How well do first-principles methods describe orthorhombic Ca3AsN?

Volume: calculated: r2SCANh 21.33 Å³/atom; HSE06 21.41 Å³/atom; PBE 21.66 Å³/atom; PET-MAD-S 1.6 (machine-learned potential) 21.31 Å³/atom; SevenNet-0 (machine-learned potential) 21.76 Å³/atom; PBEsol 20.93 Å³/atom; MACE-MPA-0 (machine-learned potential) 21.57 Å³/atom; r2SCAN 21.33 Å³/atom; PET-OMat-S (machine-learned potential) 21.71 Å³/atom; r2SCAN+rVV10 21.12 Å³/atom | experiment: 21.54 Å³/atom (diffraction); 21.59 Å³/atom (diffraction)